LaCoIrAsP [#21] was studied in r²SCAN, where its volume equals 17.8 Å³/atom.
intermetallic Ti4FeCo3 [#123] was studied in r²SCAN (remark: doubtful), where its volume equals 13.3 Å³/atom.
Within GGA-PBEsol, wurtzite-derived Zn2PN3 (+2% biaxial strain in the (001) plane) is found to have a volume of 10.7 Å³/atom.
In experiments on NaInS2 (R-3m), the volume is 20.76 Å³/atom (diffraction). NaInS2 (sodium indium sulfide) [#166] was studied in LDA, where its volume equals 20.2 Å³/atom.
intermetallic AgSn4 [#68] was studied in HISS, where its volume equals 25.4 Å³/atom.
Within MACE-MPA-0 (machine-learned potential), Ta2NbGe3C6 [P3m1] is found to have a volume of 13.0 Å³/atom.
CrO [P42/mmc] was studied in MS0 (remark: not the ground state), where its volume equals 11.7 Å³/atom.
intermetallic ZrPt2Cu [#139] was studied in r²SCAN, where its volume equals 15.7 Å³/atom.